Calculated properties

Calculations on rhombohedral TiBaO3 (space group R3m) with CHGNet 0.3.0+D3(BJ) (machine-learned potential) yield a volume of 13 Å³ per atom. As measured, it has a volume of 12.84 Å³/atom (diffraction).

With GFN1-xTB (tight binding), we obtain for ordered Si0.5Ge0.5 (space group R-3m) ((0001)-plane biaxial strain: -2%) a volume of 22 Å³ per atom.